We ran the Bethe-Salpeter equation (on r2SCAN's bands) on orthorhombic calcium niobium oxynitride in #26 and found that its lowest singlet exciton binding energy from the Bethe–Salpeter equation is 0.396 eV, its energy of the first bright exciton relative to the lowest singlet exciton is 98 meV, its offset above S_1 of the lowest singlet exciton that is not optically dark is 0.000 meV, its total oscillator strength per unit volume of the lowest-energy bright exciton is 0.27 per nm³, its f_osc (first bright exciton, optimal polarization) is 0.8 per nm³ and its ΔE_ST is 50.4 meV. When rhombohedral rubidium germanium chloride in #160 is calculated with hybrid DFT (HSE06), the theoretical smallest valence-to-conduction band separation at the same k-point is 3.26 eV and the density ρ is 2.55 g/cc. In the lab, RbGeCl3 (P21/m) shows an optical gap of 3.9 eV (powder, UV-visible absorption edge).